According to r2SCAN0, LiPF₆ (R3̄, #148) has a calculated least direct gap of 12.50 eV, a density of 3.00 g/cm³ and an energy above competing phases of -83 meV/atom. Measurements on it find a density of 2.84 g/cm³. According to hybrid DFT (HSE06), TiI2F2 (Immm) has a calculated least direct gap of 1.43 eV. According to hybrid DFT (HSE06), CsAgCl2 (Cmcm) has a calculated least direct gap of 4.13 eV, a density of 4.17 g/cm³ and an energy above competing phases of 6 meV/atom. According to r2SCANh, CaCuN (P4/nmm) (no spin) has a calculated least direct gap of 0.62 eV and a density of 5.09 g/cm³. At the hybrid DFT (HSE06) level, AuAlS₂ (I4̄2d, #122) shows a calculated least direct gap of 1.91 eV and a density of 5.72 g/cm³. At the hybrid DFT (HSE06) level, Tl2ThF6 (P-62m) shows a calculated least direct gap of 4.84 eV, a density of 7.74 g/cm³ and an energy above competing phases of -4 meV/atom. According to r2SCAN0, CaSiF6 (R-3) has a calculated least direct gap of 11.39 eV, a density of 2.72 g/cm³ and an energy above competing phases of -80 meV/atom. Experiment gives CaSiF6 (tetragonal) a density of 2.662 g/cm³. At the hybrid DFT (HSE06) level, Rb2AuBi (Cmcm) shows a calculated least direct gap of 1.30 eV, a density of 5.93 g/cm³ and an energy above competing phases of -61 meV/atom. According to DFT (r2SCAN), CdTiTeO₆ (P6₃22, #182) has a calculated least direct gap of 3.07 eV. According to HSEsol, NbS₄ (C2, #5) has a calculated least direct gap of 1.71 eV, a density of 2.92 g/cm³ and an energy above competing phases of 8 meV/atom. Experiment gives NbS4 (amorphous) a density of 3.38 g/cm³ (mechanochemically prepared powder, gas pycnometry). At the DFT (r2SCAN) level, KZnSb (P6₃/mmc, #194) shows a calculated least direct gap of 1.02 eV. At the hybrid DFT (HSE06) level, ilmenite CdTiO3 (R-3) shows a calculated least direct gap of 4.76 eV. Measurements on CdTiO3 (R-3) find a band gap of 4.0 eV (film, 151.04 nm, UV-Vis transmission). At the hybrid DFT (HSE06) level, CaCO3 (Pna21) shows a calculated least direct gap of 7.08 eV. At the hybrid DFT (HSE06) level, SrLaCuCoO5 (Pmm2) shows a calculated least direct gap of 2.61 eV and a density of 6.26 g/cm³. At the hybrid DFT (HSE06) level, KLuHgTe₃ (R3m, #160) shows a calculated least direct gap of 1.43 eV. According to HSE06+D3, AlO(OH) (R3m, #160) has a calculated least direct gap of 8.22 eV, a density of 3.25 g/cm³ and an energy above competing phases of 22 meV/atom. In experiments on AlO(OH) (diaspore, α, Pnma), the density is 3400 kg/m³ (298 K). At the hybrid DFT (HSE06) level, GeSi₂H (P3̄m1, #164) shows a calculated least direct gap of 1.32 eV. According to r2SCANh, CuBS₂ (Pna2₁, #33) has a calculated least direct gap of 3.30 eV, a density of 4.07 g/cm³ and an energy above competing phases of -43 meV/atom. Measurements on CuBS2 (I-42d) find an optical gap of 3.61 eV (at an unstated temperature, by diffuse reflectance, on a powder). According to hybrid DFT (HSE06), Cs₂CaSi₄ (Cmcm, #63) has a calculated least direct gap of 1.82 eV. At the r2SCANh level, CdAl2GeN4 (I-4) shows a calculated least direct gap of 3.16 eV and a density of 5.30 g/cm³. At the hybrid DFT (HSE06) level, ThGeTe₄ (Cmc2₁, #36) shows a calculated least direct gap of 1.22 eV. According to hybrid DFT (HSE06), K₃LiAg₂As₂ (C2/m, #12) has a calculated least direct gap of 1.77 eV, a density of 3.60 g/cm³ and an energy above competing phases of 17 meV/atom. At the hybrid DFT (HSE06) level, Cs2AuSn2 (I-4) shows a calculated least direct gap of 1.25 eV. At the DFT-PBE level, Sb₂O₃ (Cmc2₁, #36) shows a calculated least direct gap of 3.38 eV. When Sb2O3 (Pccn) is measured, the band gap is 3.32 eV (powder, UV-Vis diffuse reflectance).